GGA-PBEsol predicts that Ca2AgSn (space group Amm2) (-1.2% biaxial strain in the (100) plane) has a volume per atom of 26.7 Å³ per atom. GGA-PBEsol predicts that Pb3S2Se (space group P2/m) has an E_f of -0.54 eV per atom. r²SCAN gives Li4NH (space group I41/a) (+2% biaxial strain in the (100) plane) a volume per atom of 9.8 Å³ per atom. As measured, unstrained Li4NH (I41/a) has a volume of 9.79 Å³/atom (293 K, diffraction). PBE+D3(BJ) predicts that LaLuAl2O6 (space group R32) (+2% biaxial strain in the (0001) plane) has an electron band mass of 0.41 m_e. r²SCAN predicts that Mn2BiSb3O8 (space group Ama2) has a magnetic moment per atom of 0.00 μ_B/atom. GGA-PBEsol gives zinc metagermanate ilmenite (at 1.5 GPa) an electron band mass of 0.24 m_e. LDA predicts that AlN (space group Fm-3m) has a theoretical band gap of 4.67 eV. When AlN (wurtzite, P63mc) is measured, the band gap is 6.2 eV (298 K). GGA-PBEsol predicts that InVSe4 (space group P2_1/c) (+1% uniaxial strain along [010]) has a longest center-to-vertex distance in the Se coordination polyhedron of 2.920 Å and an average transverse strain of -0.241 %. PBE+D3(BJ) predicts that W2SSe3 (space group Pmn21) has a directionally averaged hole effective mass (harmonic mean) of 0.787 m_e. mBJ predicts that MgHgAs2O7 (space group C2) has an electron band mass of 0.43 m_e. MACE-MPA-0 (machine-learned potential) predicts that aluminium phosphide (AlP) (space group P-6m2) has an energy difference ΔE with respect to the wurtzite phase of 465.1 meV per atom. LDA predicts that germanium(II) oxide (GeO) (space group Cmce) (remark: doubtful: it includes the strain energy of another functional's geometry) has an E_f of -1.12 eV per atom. In the lab, GeO (phase not stated) shows a formation enthalpy of -62.6 kcal/mol, or -1.36 eV/atom (298.15 K, brown form).